Calculated properties

Hg2Zn3SSe4 (R3m) | PET-OMat-S (machine-learned potential) | atomic volume: 25.6 Å^3/atom
Na2HgSiS4 (I-42m), -4.5% uniaxial strain along [110] | HSE | atomic volume: 23.8 Å^3/atom
NbGa (Cmmm) | MS-B86bl | atomic volume: 16.4 Å^3/atom
InCo₂B₂ (Cmmm, No. 65) | PET-OMat-S (machine-learned potential) | atomic volume: 10.4 Å^3/atom
ZnAu₃ (P4/mmm, No. 123) | r2SCAN+SOC | atomic volume: 16.4 Å^3/atom; vs experiment: ZnAu3 (Cmce): volume = 16.26 Å³/atom (diffraction)
GaIn₃AsSb₃ (R3m, No. 160) | r2SCAN+D4 | atomic volume: 31.6 Å^3/atom
MnMo₂Fe (F4̄3m, No. 216) | MS2 (remark: doubtful) | atomic volume: 13.6 Å^3/atom
YCd5 (F-43m) | HSE | atomic volume: 23.6 Å^3/atom
PtTaSr (P4/nmm, No. 129) | WC | atomic volume: 25.1 Å^3/atom
Cu₂K₆IBr₃ (C2, No. 5) | GGA-PBEsol | atomic volume: 37.1 Å^3/atom
Ta3NbRh4In2 (Amm2) | r²SCAN | atomic volume: 16.9 Å^3/atom
ScSbSe3 (P21/m) | PET-OMat-S+D3(BJ) (machine-learned potential) | atomic volume: 25.6 Å^3/atom
ordered Cd₀.₆Hg₀.₄Se (R3m, No. 160), (101̄0) biaxial strain, ε = +1% | r²SCAN | atomic volume: 29.4 Å^3/atom
Al₂Ga₃InN₆ (Pmm2, No. 25) | PET-OMAD-S (machine-learned potential) | atomic volume: 11.7 Å^3/atom
Mo₂LuSi₂ (I4/mmm, No. 139) | PET-OMat-S (machine-learned potential) | atomic volume: 17.2 Å^3/atom
Zn₃HgS₂Se₂ (Pm, No. 6), uniaxial strain ∥ [100]: +3% | MACE-MPA-0 (machine-learned potential) | atomic volume: 24.0 Å^3/atom